Compound  Space group  System  measured  Method  Result
Au2P3  C2/m, monoclinic  +4.5% strain along [001], no Poisson relaxation  -  PBEsol  computed electronic band gap 0.00 eV
Ti3HfC2N2  Pmm2, orthorhombic  -1.5% axial strain in the [010] direction  -  GFN1-xTB (tight binding)  cell volume per atom 9.8 Å³ per atom
ZnSnO3 (zinc tin trioxide)  C2/m, monoclinic  -  -  PBE  cell volume per atom 12.7 Å³ per atom
SrPbO3 (strontium metaplumbate)  Pm-3m, cubic  -  SrPbO3 (Pnma): formation enthalpy = -949.4 kJ/mol (powder, 298.15 K, isoperibol solution calorimetry in 6M HCl)  MACE-MPA-0 (machine-learned potential)  formation enthalpy -1.77 eV per atom